Computed values

With WC, we obtain for ZrAl2Sn (space group Pmm2, #25) (-2% uniaxial strain along [100]) a calculated energy gap of 0.00 eV.

With PET-MAD-S 1.6 (machine-learned potential), we obtain for MoHfSiN (space group R3m, #160) an elastic modulus C44 of 108.9 GPa, a Poisson's ratio (Voigt–Reuss–Hill average) of 0.323, a polycrystalline P-wave velocity of 5.511 km s⁻¹, a transverse elastic wave velocity in the polycrystal of 2.817 km s⁻¹ and a Debye temperature from elastic wave velocities of 392.5 K.

With PBEsol, we obtain for CrCdSTe (space group P3m1, #156) (on the lattice of CrMnSTe) a magnetic moment per atom of 0.56 Bohr magnetons per atom.

Calculations on ScAgSn (space group P-62m) with rSCAN yield a calculated energy gap of 0.00 eV.

Calculations on cubic LAO (+2% uniaxial strain along [001]) with PBE yield an E_strain of 3.266 meV/atom and a σ (uniaxial, tension positive) of 4.841 GPa.

With PBE, we obtain for Hf2NbGeO8 (space group C2/m) (remark: doubtful) an electronic density of states near the Fermi level (within about 0.4 eV) of 0.185 states/eV per atom.

With LDA, we obtain for a freestanding sheet of WMoSe4 a valence band maximum below the vacuum level of 5.33 eV.

Calculations on Mg2ZrO4 (space group Imma, #74) (+3% uniaxial strain along [010]) with PBE yield a me* of 1.35 m_0.

Calculations on MoWS4 (space group P-6m2, #187) with GFN1-xTB (tight binding) (remark: doubtful: it relaxed to a cell whose proportions differ from the given one's by over 8%) yield an average volume per atom of 17.3 Å^3/atom.

Calculations on Al2InGa3As6 (space group P31m, #157) (+1.6% biaxial strain in the (0001) plane) with PBEsol yield an average volume per atom of 24.1 Å^3/atom.

Calculations on pyrochlore lanthanum dititanate with PBEsol yield a me* of 0.89 m_0.

Calculations on Cd2BeSeTe2 (space group P3m1) with HSE06 yield a calculated energy gap of 1.39 eV.

With PBE, we obtain for BaAl2ZrO6 (space group R32, #155) a me* of 0.86 m_0.

With PBEsol, we obtain for ScAl4BN6 (space group P3m1) an E_form of -1.28 eV per atom.

Calculations on Li2AgPb (space group F-43m) with rev-vdW-DF2 (remark: without LO-TO splitting) yield a top zone-centre optical mode of 296 1/cm.

With r2SCAN+D3(BJ), we obtain for InGaSe2 (space group P-6m2, #187) (-0.8% biaxial strain in the (0001) plane) an out-of-plane strain normal to (0001) of 0.393 %.

With LDA, we obtain for In3AlN4 (space group Pm, #6) (+1% uniaxial strain along [100]) a directional harmonic mean hole mass ⟨1/mh*⟩⁻¹ of 0.158 m_0.

With PBE, we obtain for IrPtSi2 (space group P21/m, #11) (-3.6% biaxial strain in the (001) plane) a d_max from Si to its first coordination shell of 2.653 angstrom and an out-of-plane strain normal to (001) of 3.274 %.

Calculations on TaWCo4 (space group F-43m, #216) (no spin) with PBEsol (remark: doubtful: it includes the strain energy of another functional's geometry) yield an energy relative to the ferromagnetically initialized state of 0.95 meV per Co atom.

In experiments on CsHgBr3 (trigonal noncentrosymmetric, P32) at ambient pressure, the band gap is 3.0 eV (powder, UV-vis diffuse reflectance). With PBEsol, we obtain for CsHgBr3 (space group Pm-3m, #221) (at 0.5 GPa) a calculated energy gap of 0.00 eV.

Calculations on NaLiTa2O6 (space group R3) with PBE yield a directional harmonic mean hole mass ⟨1/mh*⟩⁻¹ of 2.610 m_0.

Calculations on SrCaNb2O6 (space group P4/mmm, #123) with PBEsol (remark: without LO-TO splitting) yield a top zone-centre optical mode of 684 1/cm.

Calculations on quadruple perovskite BiMn7O12 (space group Cm, #8) with r2SCAN yield a largest local spin magnetic moment μ_spin of 3.930 μB.

Calculations on a freestanding sheet of InSbTe3 (+1.5% biaxial strain in its plane) with PBEsol+D3+SOC (remark: doubtful) yield a valence band maximum below the vacuum level of 4.88 eV.